formula, symmetry, case, method, remark, maximum zone-center phonon frequency (no LO-TO splitting) [cm^-1], lab value
Be, P63/mmc, -, GGA-PBEsol, without LO-TO splitting, 696, -
NbZr2CN2, I4mm, -, MACE-MPA-0 (machine-learned potential), without LO-TO splitting, 518, -
layered LiCoO2, R-3m, at 10 GPa, GGA-PBEsol, without LO-TO splitting, 617, "LiCoO2 (rhombohedral layered, R-3m) at ambient pressure: highest zone-centre phonon 595 cm⁻¹ (Raman spectroscopy)"
Al₂BSb₃, "P3m1, trigonal", -, GGA-PBEsol, without LO-TO splitting, 547, -
titanium aluminide, "P-3m1, trigonal", -, EAM (force field), doubtful: it relaxed to a cell whose proportions differ from the given one's by over 8%; without LO-TO splitting, 274, -
wurtzite boron phosphide, "P6₃mc, hexagonal", under an applied pressure of 3 GPa, PET-OMat-S+D3(BJ) (machine-learned potential), without LO-TO splitting, 833, "BP (zinc blende, F-43m) at ambient pressure: highest zone-centre phonon 794 cm⁻¹ (300 K, Raman scattering)"
HfTaVC₂, "R3m, rhombohedral", -, r²SCAN, without LO-TO splitting, 664, -
Rb2NaInF6, Fm-3m, -, GGA-PBEsol, without LO-TO splitting, 503, -